DFT results

Crystal, Symmetry, Case, Functional, Remark, Volume [Å³/atom], observed
GaAl2PAs2, I-4m2, +2% uniaxial strain along [001], r2SCAN meta-GGA, -, 22.2, -
CSe2, No. 205, -, rVV10, -, 28.9, -
SnGe3S2Se2, No. 160, -1% (0001) biaxial strain, HSE06 hybrid DFT, doubtful: it relaxed to a cell whose proportions differ from the given one's by over 8%, 23.4, -
TiSiC2, P63mc, at 20 GPa, DFT (PBEsol), -, 10.5, -
GaPt2TiSr, No. 119, -1% (001) biaxial strain, r2SCAN-L, -, 20.2, -
Cu2NiAl, No. 25, -, DFT (PBEsol), -, 11.6, -
Hg3BeTe4, No. 121, -, DFT (PBEsol), -, 30.7, -
Mg2CaP2O8, No. 147, -, optPBE-vdW, -, 13.7, -
AlGaB2N4, No. 38, +1.6% (001) biaxial strain, PET-OMAD-S (machine-learned potential), -, 8.4, -
SnZnAsSb, No. 24, -, DFT (PBEsol), -, 27.9, -
B5N2P2As, No. 119, -1% [001] uniaxial strain, r2SCAN meta-GGA, -, 9.6, -
Li2CoSnS4, I-42m, -, HSE06 hybrid DFT, -, 21.1, "Li2CoSnS4 (Pc): volume = 21.15 Å³/atom (296 K, diffraction)"
Bi2Sb4O8Se, No. 2, -, HSE06 hybrid DFT, -, 22.0, -
Zn2P, No. 12, -, r2SCAN meta-GGA, -, 15.9, -
TaP, No. 63, -, DFT (PBEsol), -, 14.9, -
Na3TaSe4, I-42m, at 1.5 GPa, DFT (PBEsol), -, 29.9, -